Computed values

BaAg$_{2}$TiSe$_{4}$ in I222; DFT-PBE (remark: doubtful: it includes the strain energy of another functional's geometry); formation enthalpy -0.95 eV atom⁻¹
platinum disulfide (PtS$_{2}$) in P-3m1; GFN1-xTB (tight binding) (remark: without LO-TO splitting); top zone-centre optical mode 255 1/cm; vs measured: PtS2 (P-3m1): highest zone-centre phonon = 343 cm⁻¹ (film, Raman)
orthorhombic barium iodide in Pnma, ε_[100] = +1.5%, uniaxial; PET-OMat-S (machine-learned potential); atomic volume 44.6 A^3/atom; vs measured: unstrained BaI2 (Pnma): volume = 42.18 Å³/atom (diffraction)
SnSSe in P6$_{3}$mc; PBE+D3(BJ); a-axis length 3.750 Å; length of lattice vector c 11.92 Å; theoretical density 5.257 g/cm3; mean NN distance 2.643 Å
Tl2CsScF6 in I4/m, under an applied pressure of 2 GPa; DFT-r2SCAN (remark: doubtful); directionally averaged hole effective mass (harmonic mean) 2.076 mₑ
Sr$_{4}$As$_{2}$O in I4/mmm; DFT-PBE; B$_{0}$ 47 GPa
InGa$_{3}$AlN$_{5}$ in R3m; DFT (LDA); directionally averaged hole effective mass (harmonic mean) 0.522 mₑ
gamma-TiCu, 15 GPa; DFT-PBEsol; volumetric strain -8.236 %
vanadium diselenide (VSe$_{2}$), two-dimensional structure; DFT-r2SCAN; electron work function 5.34 eV
SrAg$_{4}$AsBi in R3m; DFT-PBEsol; theoretical density 8.692 g/cm3; mean NN distance 2.823 Å; a-axis length 4.634 Å; length of lattice vector c 24.75 Å; average As-site bond length (10 nearest neighbors) 2.977 Å
CaCuNiP$_{2}$ in I-4m2; DFT-r2SCAN; N(E) within ~0.2 eV of E$_{F}$ 0.244 states/eV per atom
WTaNbMo3 in Cmm2; DFT-PBEsol; N(E) within ~0.2 eV of E$_{F}$ 0.512 states/eV per atom
Heusler TiFe2Sn in Fm-3m, +0.5% biaxial strain in the (001) plane; DFT-PBE; atomic volume 13.8 A^3/atom; vs measured: unstrained TiFe2Sn (Fm-3m): volume = 14.01 Å³/atom (diffraction)
TiCoRu3Si10 in No. 160; AM05 (remark: doubtful: it includes the strain energy of another functional's geometry); formation enthalpy -0.41 eV atom⁻¹
ScGa$_{2}$AlO$_{6}$ in Cm, +0.75% biaxial strain parallel to (100); DFT-PBE; longest Ga–neighbour distance in the first coordination sphere 1.998 Å; lattice strain Δd/d$_{0}$ of the (100) planes -0.638 %
ordered Sn$_{0.5}$Ge$_{0.5}$O$_{2}$ in P2/c, -2% biaxial strain parallel to (001); DFT-PBE; directionally averaged hole effective mass (harmonic mean) 2.140 mₑ; E(ε) − E(0) 9.690 meV per atom; average in-plane stress (tensile positive) -7.121 GPa
t-tellurium, +1.6% biaxial strain parallel to (0001); DFT-PBEsol (remark: doubtful: the gap is so narrow that the bands may be crossed or inverted); calculated band gap 0.07 eV; vs measured: unstrained Te (hexagonal, P3121): band gap = 0.32 eV (electrical conductivity)
TiIrAl$_{2}$ in I4/mmm; DFT-PBE; N(E) within ~0.2 eV of E$_{F}$ 0.779 states/eV per atom; ⟨v$_{F}$⟩ 2.750 10⁵ m/s; spin polarization near the Fermi level 78.65 %; max. atomic spin moment m$_{s}$ 0.911 Bohr magnetons
Ni$_{2}$InSn in Fm-3m; rSCAN; N(E) within ~0.2 eV of E$_{F}$ 0.309 states/eV per atom; ⟨v$_{F}$⟩ 8.556 10⁵ m/s
AgPb2Sn2 in Ccc2; DFT-r2SCAN (remark: doubtful); cell parameter along the b axis 12.26 Å; length of lattice vector c 6.569 Å
chalcopyrite silver aluminum selenide in I-42d, under biaxial strain of +3% in the (110) plane, other dimensions fixed; PET-MAD-S 1.6 (machine-learned potential) (remark: without LO-TO splitting); top zone-centre optical mode 333 1/cm
Mo$_{3}$InTe$_{3}$ in P6$_{3}$/m, ε_[11-20] = -1%, uniaxial; PET-OMAD-S (machine-learned potential); atomic volume 24.6 A^3/atom
IrCuF8 in Imm2, -2.25% uniaxial strain along [100]; DFT-PBEsol; atomic volume 13.2 A^3/atom
CoVO$_{4}$ in Cmmm, -1% biaxial strain parallel to (010); DFT-PBEsol; atomic volume 8.8 A^3/atom
ordered Cd$_{0.5}$Zn$_{0.5}$S in P3m1; DFT-PBE; calculated band gap 1.32 eV
Cd in R-3m; DFT-r2SCAN; theoretical density 8.513 g/cm3; mean NN distance 3.036 Å; a-axis length 3.261 Å; length of lattice vector c 7.144 Å; d$_{min}$(Cd–any atom) 3.036 Å; vs measured: Cd (hcp, P63/mmc): density = 8650 kg/m³ (293 K)
HfZr$_{4}$WN$_{6}$ in Pm; DFT-r2SCAN; N(E) within ~0.4 eV of E$_{F}$ 0.325 states/eV per atom
ordered Hf$_{0.5}$Zr$_{0.5}$O$_{2}$ in P-4m2, +2.4% biaxial strain parallel to (001); DFT-PBEsol; E(ε) − E(0) 21.60 meV per atom; average in-plane stress (tensile positive) 13.13 GPa
TaW$_{2}$MoSe$_{8}$ in Pmm2; r²SCAN+rVV10; N(E) within ~0.4 eV of E$_{F}$ 0.303 states/eV per atom
NbWS$_{3}$Se in P3m1, ε_[11-20] = +2%, uniaxial; r²SCAN+rVV10+SOC; N(E) within ~0.2 eV of E$_{F}$ 0.449 states/eV per atom
rhombohedral antimony in R-3m, -2.4% biaxial strain parallel to (0001); PBE+D3; ⟨v$_{F}$⟩ 6.202 10⁵ m/s; E(ε) − E(0) 10.83 meV per atom; average in-plane stress (tensile positive) -2.117 GPa
W3Re in P2/m, +2% biaxial strain in the (001) plane; PET-MAD-S 1.6 (machine-learned potential); E(ε) − E(0) 15.53 meV per atom; average in-plane stress (tensile positive) 7.823 GPa